Simulation summary

| formula | space group | case | method | remark | result | experimental value |
|---|---|---|---|---|---|---|
| NiMoSi | F$\bar{4}$3m, no. 216 | (110) slab, film thickness 5.9 Å | GGA-PBE | - | mean nearest-neighbour distance 2.376 angstrom; slab thickness between the outermost nuclei 4.053 angstrom; minimum atomic pair distance r$_{min}$ 2.325 angstrom | - |
| NiPtSi$_2$ | Pmn2$_1$, no. 31 | (100) slab, film thickness 3.5 Å | GGA-PBEsol | - | surface energy σ 1.86 J/m² | - |
| AlCuTi$_2$ | Pmmm, no. 47 | - | GGA-PBE | - | wavenumber of the lowest-lying optical phonon at the Brillouin zone centre (negative if imaginary) 153.1 cm^-1 | - |
| In$_3$AsSb$_2$ | P3m1, no. 156 | Pb$_{In}$ (next to 1 As and 3 Sb), substituted fraction x = 1/12 | SCAN | - | mean density of states in a window of roughly ±0.4 eV centred on E$_F$ 0.119 states/eV per atom | - |
| ordered Mo$_{0.5}$W$_{0.5}$N | P$\bar{6}$m2, no. 187 | - | r²SCAN | - | mean density of states in a window of roughly ±0.4 eV centred on E$_F$ 0.509 states/eV per atom | - |
| PbCl$_2$ | Fm$\bar{3}$m, no. 225 | (110) slab, film thickness 12.2 Å | r²SCAN | - | ionization potential (IP) 6.81 eV | - |
| Sn$_3$HfSe$_8$ | P2/m, no. 10 | S$_{Se}$ (site 3 of 4), substituted fraction x = 1/16 | PBE+D3(BJ) | - | mean density of states in a window of roughly ±0.4 eV centred on E$_F$ 0.141 states/eV per atom | - |
| ε-InSe | - | - | vdW-DF2 | doubtful: the gap is so narrow that the bands may be inverted | m$_h$* (harmonic average over directions) 0.067 m_0 | InSe (gamma-rhombohedral, R3m): hole mass 0.17 m_e (along c, quoted measured value from earlier work) |
| SiSeS | Pban, no. 50 | Br$_{Se}$, substituted fraction x = 1/16 | HSEsol | doubtful | computed width of the largest electronic gap close to E$_F$ 1.578 eV | - |
| ordered Ga$_{0.5}$Al$_{0.5}$Sb | R3m, no. 160 | (11$\bar{2}$0) slab, film thickness 11.0 Å | GGA-PBE | - | mean nearest-neighbour distance 2.680 angstrom; slab thickness between the outermost nuclei 9.351 angstrom; minimum atomic pair distance r$_{min}$ 2.659 angstrom | - |
| AlGa$_2$As$_3$ | P3m1, no. 156 | Cd$_{Ga}$ (site 3 of 4), substituted fraction x = 1/12 | PW91 | - | computed width of the largest electronic gap close to E$_F$ 0.213 eV; computed energy gap between occupied and unoccupied states 0.000 eV | - |
| MgAuCa$_6$ | C2/m, no. 12 | (100) slab, film thickness 5.9 Å | GGA-PBE | - | mean density of states in a window of roughly ±0.2 eV centred on E$_F$ 1.015 states/eV per atom | - |